First-principles data

Task: estimate the DFT-r2SCAN result for the (100) surface of HfO2 (Pca21) (10.4 Å film) (remark: doubtful: it includes the strain energy of another functional's geometry).
Answer: specific surface energy 1.63 J/m^2

Experimentally, InSe (phase not stated) has a band gap of 1.26 eV.
Task: estimate the WC result for InSe (Pnnm).
Answer: calculated energy band gap 0.24 eV

Q: What does DFT-PBEsol give for a freestanding sheet of HfSSe (P3m1) (4L) (remark: doubtful)?
A: The electron affinity χ is 5.54 eV.

Q: What does RPBE give for the (1 0 0) PtNiGeSi surface (Pmn21) (t_film = 7.0 Å)?
A: The WF is 4.46 eV.

Task: estimate the DFT-PBEsol result for the (1 1 1) fluorite-type cobalt disilicide surface (Fm-3m) (t_film = 15.3 Å) (remark: doubtful: it includes the strain energy of another functional's geometry).
Answer: specific surface energy 1.69 J/m^2

Measurements on Ni (Fm-3m) find a mean surface energy of 2.3 J/m².
Task: estimate the DFT (LDA) result for the (0 0 1) nickel surface (t_film = 5.2 Å) (remark: doubtful: it includes the strain energy of another functional's geometry).
Answer: specific surface energy 2.94 J/m^2

Q: What does DFT-r2SCAN give for the (100) surface of InGaAs2 (Pmn21) (16.5 Å film)?
A: The electron affinity χ is 4.08 eV.

Task: estimate the DFT-PBEsol result for a Ga atom occupying an Al lattice site (GaAl) (next to 2 Co and 6 Ni) in CoNi2Al3 (P-3m1) (site fraction 1/18) (remark: doubtful).
Answer: net spin magnetization integrated over the cell 0.563 Bohr magnetons

Q: What does MACE-MPA-0 (machine-learned potential) give for the (10-10) Li3Al2GaO6 surface (P31m) (t_film = 13.9 Å)?
A: The specific surface energy is 0.98 J/m^2.

Q: What does DFT-PBEsol give for the (1 0 0) SnSi2 surface (I41/amd) (H-terminated 6.1 Å slab)?
A: The slab thickness between the outermost non-H nuclei is 4.217 Å and the closest contact distance among atoms other than hydrogen is 2.333 Å.

Task: estimate the LAK result for a freestanding sheet of Mo2Se2STe.
Answer: electron affinity χ 3.88 eV

Q: What does DFT-PBE give for a freestanding sheet of Sb4Se3Te3 (Pm) (1 layer thick) (remark: doubtful)?
A: The valence band maximum below the vacuum level is 5.23 eV.

Q: What does rev-vdW-DF2 give for the (11-20) TaNbN surface (P3m1) (t_film = 6.2 Å)?
A: The WF is 3.93 eV.

When AlSb (F-43m) is measured, the hole mass is 0.4 m_e (mean value).
Task: estimate the PW91 result for aluminium antimonide.
Answer: harmonic mean of the directional hole effective masses 0.163 m₀

Task: estimate the DFT-PBE result for the (11-20) HfZrN2 surface (P-6m2) (t_film = 6.3 Å).
Answer: specific surface energy 2.40 J/m^2

Q: What does DFT-r2SCAN give for the (0 1 0) CoNiGe2 surface (Pmn21) (t_film = 10.7 Å)?
A: The density of states within about 0.2 eV of the Fermi energy is 0.718 states/eV per atom.

Q: What does DFT-PBEsol give for the (11-20) RhPt surface (R-3m) (t_film = 8.2 Å)?
A: The specific surface energy is 2.51 J/m^2.

Task: estimate the PET-OMat-S (machine-learned potential) result for Al7InN4P4 (Cm).
Answer: formation energy from the elements -0.72 eV atom⁻¹

As measured, GaN (wurtzite, P63mc) has an electron affinity of 4.2 eV.
Q: What does PBE0@PBE give for the (1 1 0) zinc-blende gallium mononitride surface (t_film = 4.8 Å)?
A: The electron affinity χ is 3.71 eV.

Task: estimate the PET-OMat-S (machine-learned potential) result for NaLi5ZnGa2 (Cm) (remark: doubtful).
Answer: vt (polycrystal) 1.830 km s⁻¹ and Debye temperature derived from elastic moduli 228.2 K

Task: estimate the DFT-PBEsol result for a neutral Nb-site vacancy (VNb) in TaNbRu6 (P4/mmm) (32 atoms/cell).
Answer: density of states within about 0.4 eV of the Fermi energy 1.172 states/eV per atom

Q: What does DFT-r2SCAN give for the (11-20) BaAgAs surface (P63/mmc) (t_film = 9.0 Å)?
A: The average distance from each atom to its closest neighbor is 2.801 Å, the separation of the film's two opposite outermost atomic planes is 6.881 Å and the shortest interatomic contact is 2.528 Å.

Task: estimate the DFT (LDA) result for a neutral P-site vacancy (VP) (next to 1 Al, 2 Ga and 1 In) in InGaAlP3 (Cm) (+1.6% biaxial strain in the (100) plane of the ordered structure, 36-atom supercell) (remark: doubtful).
Answer: calculated largest gap near EF 0.876 eV

Q: What does HSEsol give for Cd3Se2Te (P3m1)?
A: The calculated energy band gap is 0.88 eV.

Task: estimate the PBE+D3(BJ) result for the (0001) BaSn3 surface (P63/mmc) (t_film = 8.1 Å) (remark: doubtful).
Answer: density of states within about 0.2 eV of the Fermi energy 0.633 states/eV per atom

Q: What does DFT-PBE give for the (0 1 0) orthorhombic zinc monoarsenide surface (t_film = 11.0 Å)?
A: The valence band maximum below the vacuum level is 4.73 eV.

Task: estimate the DFT-PBE result for the (1 1 0) thortveitite-type cadmium pyrovanadate surface (t_film = 10.9 Å).
Answer: electron affinity χ 4.54 eV

Q: What does DFT-r2SCAN give for a freestanding sheet of MnPtSe4?
A: The magnetization M is 0.50 Bohr magnetons per atom.

Task: estimate the MACE-MPA-0 (machine-learned potential) result for hafnium nickel stannide half-Heusler.
Answer: formation energy from the elements -0.63 eV atom⁻¹

In experiments on YCu (Pm-3m), the bulk modulus is 70.1 GPa (single crystal, from measured single-crystal elastic constants).
Task: estimate the DFT-PBEsol result for CsCl-type YCu.
Answer: compression modulus 78 GPa

Q: What does DFT-PBE give for a freestanding sheet of WSSe?
A: The a is 3.253 Å and the vertical height h between the lowest and highest atoms is 3.253 Å.

Task: estimate the DFT-PBEsol result for Co3NiB2 (Fmm2).
Answer: formation energy from the elements -0.30 eV atom⁻¹